Computed values

Task: estimate the r2SCAN result for Zr2TiNbSi4 (Pm).
Answer: average of the 7 shortest interatomic distances from the Nb site 2.708 Å

Q: What does vdW-DF give for tetragonal Ba4CuAgAu2O8 (I4/mmm, tetragonal) (5 GPa) (remark: doubtful: the average over energy may be far from the value at the Fermi level itself, and can even change the other way)?
A: The electronic density of states near the Fermi level (within about 0.4 eV) is 0.639 states/eV per atom.

Q: What does rev-vdW-DF2 give for PbSnSeTe (P63mc) (remark: doubtful: the gap is so narrow that the bands may be inverted)?
A: The harmonic average of the effective mass of holes over crystal directions is 0.290 m_e.

Task: estimate the TASK result for GaS (R-3m) (+2.4% uniaxial strain along [11-20]).
Answer: harmonic average of the effective mass of holes over crystal directions 0.594 m_e

Q: What does HSE06 give for monoclinic RhSbSe4 (C2/m, monoclinic) (remark: doubtful: it includes the strain energy of another functional's geometry)?
A: The E_f is -0.39 eV per atom.

Task: estimate the BLYP result for rhombohedral Mg4Zn3O7 (R-3m, rhombohedral) (R-3m ordering, 43% unlike pairs).
Answer: E_f -2.30 eV per atom

Task: estimate the MACE-MPA-0 (machine-learned potential) result for rhombohedral GaAl2B2Sb5 (R3m, rhombohedral).
Answer: E_f 0.19 eV per atom

Task: estimate the TASK result for cubic CrHf2Pd (Fm-3m, cubic).
Answer: electronic density of states near the Fermi level (within about 0.2 eV) 0.505 states/eV per atom

Task: estimate the r²SCAN+rVV10 result for orthorhombic Nb2Sn3Pb (Fdd2, orthorhombic).
Answer: electronic density of states near the Fermi level (within about 0.4 eV) 0.505 states/eV per atom

Q: What does GFN1-xTB (tight binding) give for a two-dimensional (2D) nanosheet of WS2 (both in-plane lattice constants changed by +1%)?
A: The lowest zone-center optical phonon frequency (negative if imaginary) is 304.6 cm-1.

Task: estimate the r²SCAN+rVV10 result for Zr3MoSe2Te6 (P2/m).
Answer: electronic density of states near the Fermi level (within about 0.4 eV) 0.514 states/eV per atom

Task: estimate the r2SCAN result for tetragonal CoSn2 (I4/mcm, tetragonal) (under biaxial strain of +1.6% in the (100) plane).
Answer: c-axis lattice parameter 5.519 Å, density ρ 8.879 g cm⁻³, average nearest-neighbor distance ⟨d_NN⟩ 2.716 Å, d_min(Co–first shell) 2.716 Å, maximum first-shell Co–neighbour separation r_max 2.759 Å and out-of-plane strain normal to (100) -0.836 %
When unstrained CoSn2 (I4/mcm) is measured, c = 5.458 Å (295 K, X-ray diffraction).